Simulation summary

monoclinic Fe₂CuPtB₄ (Pm) by SCAN -> net moment 0.41 μB per atom
cubic CrAl₃ (Pm3̄m), at the lattice parameters of CrIr₃ by DFT (PBE) -> net moment 0.62 μB per atom
SnVS₂Se₂, nanosheet, at the lattice parameters of SnHfS₂Se₂ by DFT (LDA) -> net moment 0.05 μB per atom
L12 Fe₃Pt (Pm3̄m) by revPBE -> net moment 2.15 μB per atom [experiment: saturation moment per atom = 2.2 μB (Cu3Au (L1_2) type, ordered, extrapolated to 0 K, magnetization)]
L12 TiCo₃ by DFT (LDA) -> net moment 0.00 μB per atom
trigonal TaCrN₂ (P3m1), FM by DFT (PBEsol) -> net moment 0.32 μB per atom
Cs2CrS2 (Ibam) by DFT (PBEsol) -> net moment 0.80 μB per atom
Ba3Sr3Mn2N6 (P-6), +1.5% biaxial strain in the (0001) plane by revPBE -> net moment 0.15 μB per atom
monoclinic VPtS₄ (P2/m) by PBE+D3(BJ) -> net moment 0.18 μB per atom
tetragonal Pb₂FeNbO₆ (P4/mmm), +2% [001] uniaxial strain by DFT (PBE) (remark: not the ground state) -> net moment 0.41 μB per atom
tetragonal ordered Ba₀.₅Ca₀.₅CrO₃ (P4/mmm), under biaxial strain of -3% in the (001) plane, other dimensions fixed by DFT (PBE) (remark: not the ground state; doubtful) -> net moment 0.39 μB per atom
γ′-Ni₃Al (Pm3̄m), +2.4% [001] uniaxial strain by DFT (r2SCAN) -> net moment 0.22 μB per atom [experiment: unstrained Ni3Al (L12, Pm-3m): saturation moment per atom = 0.0575 μB]
monoclinic MnCo₃ (P2/m) by DFT (PBE) -> net moment 2.05 μB per atom [experiment: Co0.75Mn0.25 (alloy, Fm-3m): saturation moment per atom = 0.5 μB (magnetisation)]
cubic BaSrTbTaO₆ (F4̄3m) by DFT (PBE) -> net moment 0.60 μB per atom
tetragonal MnCo₃Fe₈O₁₆ (P4̄m2) by PBE+U -> net moment 0.93 μB per atom [experiment: Co0.75Mn0.25Fe2O4 (alloy, Fd-3m): saturation moment per atom = 0.4232 μB (nanostructure, 5 K, SQUID magnetometry to 50 kOe)]
trigonal Ge₂VSbTe₅ (P3m1), +1.6% isotropic strain within the (0001) plane by hybrid DFT (HSE06) -> net moment 0.22 μB per atom
CoBr2 (P-3m1) by r²SCAN+rVV10 -> net moment 1.00 μB per atom
hexagonal Li₂Fe₃TeO₈ (P6₃mc), +3% isotropic strain within the (0001) plane by DFT (PBEsol) -> net moment 0.98 μB per atom
rhombohedral Ca₂LaRuO₆ (R3̄) by DFT (LDA) -> net moment 0.30 μB per atom
orthorhombic FeNiB (Ima2), +3.6% isotropic strain within the (001) plane by TPSS -> net moment 0.83 μB per atom
hexagonal CoNiSi (P6₃/mmc) by DFT (LDA) -> net moment 0.00 μB per atom
V2Mn5SbO12 (C2/m) by DFT (r2SCAN) -> net moment 1.20 μB per atom
monoclinic Sr₄RuIrO₈ (C2/m), under biaxial strain of -3% in the (010) plane, other dimensions fixed by DFT (PBEsol) (remark: doubtful) -> net moment 0.02 μB per atom
monoclinic Co₁₁CuO₁₆ (P2/m) by DFT (r2SCAN) -> net moment 0.07 μB per atom
L10 CoPt (P4/mmm) by DFT (r2SCAN) -> net moment 1.21 μB per atom [experiment: net moment = 1.2 μB/atom]
orthorhombic HfVO₄ (Cmmm), +0.8% [100] uniaxial strain by r²SCAN+rVV10 -> net moment 0.17 μB per atom
hexagonal FePtP (P6̄2m) by AM05 -> net moment 0.79 μB per atom
orthorhombic Fe₂AlO₄ (Imma) by DFT (r2SCAN) (remark: not the ground state) -> net moment 1.29 μB per atom
tetragonal Pb₂ZrRuO₆ (P4/mmm) by r²SCAN+rVV10 -> net moment 0.22 μB per atom
cubic perovskite PbCrO3 (Pm-3m), on the lattice of PbTiO3 by DFT (PBEsol) -> net moment 0.40 μB per atom
trigonal CoRhNiAl₃ (P3m1), at the lattice parameters of IrRhNiAl₃ by DFT (PBEsol) -> net moment 0.13 μB per atom
zincblende MnTe, under an applied pressure of 3 GPa by DFT (r2SCAN) -> net moment 2.50 μB per atom